Néel temperature: calculated and measured

NaMnCl3 (R-3)
- calculated, r²SCAN+U+rVV10 fit to orders, Monte Carlo: 10 K
- calculated, r²SCAN+U fit to orders, Monte Carlo: 9 K
- calculated, r²SCAN+U: 9.2 K
- expt.: 6.5 K (single crystal)
- expt.: 6.3 K (by magnetic susceptibility)
- expt.: 8 K (ilmenite type, optical magnon sidebands)

Cs4Fe3F10 (Cmce)
- calculated, r²SCAN+U: 13 K
- expt.: 22 K (approximate)

Na2CrCl4 (P21/c)
- calculated, r²SCAN+U fit to orders, Monte Carlo: 6 K
- calculated, r²SCAN+U: 5.9 K
- expt.: 8.5 K (give or take 0.5, from the heat capacity, on a polycrystal)

monoclinic CrS
- calculated, r²SCAN linear response, Monte Carlo: 498 K
- expt.: 180 °C, or 453 K (monoclinic)
- expt.: 460 K (monoclinic)
- expt.: 450 K (monoclinic)

cubic perovskite TlMnF3
- calculated, r²SCAN+U fit to orders, Monte Carlo: 66 K
- calculated, r²SCAN+U: 66 K
- expt.: 77 K (cubic)
- expt.: 76.5 K
- expt.: 76 K (cubic perovskite, magnetostriction temperature dependence)

Sr2CoGe2O7 (P-421m)
- calculated, r²SCAN+U: 5.8 K
- expt.: 6.5 K

KFeSe2 (C2/c)
- calculated, DFT (r2SCAN): 354 K
- expt.: 310 K (single crystal)

TbFeO3 (Pnma)
- calculated, HSE06 fit to orders, Monte Carlo, by the fit to orders in HSE06: 494 K
- calculated, r²SCAN linear response, Monte Carlo: 615 K
- expt.: 647 K (orthoferrite)

Ca2FeSbO6 (P21/c)
- calculated, r²SCAN+U: 19 K
- expt.: 31 K

Li2VSiO5 (P4/nmm)
- calculated, r²SCAN+U: 1.9 K
- expt.: 2.9 K (7Li NMR)
- expt.: 2.8 K (roughly, by heat capacity, on a polycrystal)

doubly ordered perovskite NaYNiWO6
- calculated, r²SCAN+U: 12 K
- expt.: 21 K (double perovskite, incommensurate sinusoidal spin order)

cubic SrTcO3
- calculated, r²SCAN linear response, Monte Carlo: 913 K
- calculated, DFT (r2SCAN): 913 K
- expt.: 1023 K